VMn2Ga (I4/mmm, No. 139) / SevenNet-0 (machine-learned potential) / volume: 12.3 Å³ per atom [experiment: VMn2Ga (Fm-3m): volume 14.15 Å³/atom (diffraction)]
Sc3P2Se (Immm, No. 71), in the unit cell of Sc3As2Se / r²SCAN (remark: without LO-TO splitting) / highest zone-center phonon frequency: 308 cm⁻¹
ordered Mg0.5Hg0.5Te0.5Se0.5 (Cm, No. 8) / LDA / volume: 29.1 Å³ per atom
ZnTeO4 (P2/c, No. 13), biaxial ε∥ = +1.2%, (010) plane / DD-PBE0+SOC / computed band gap: 3.41 eV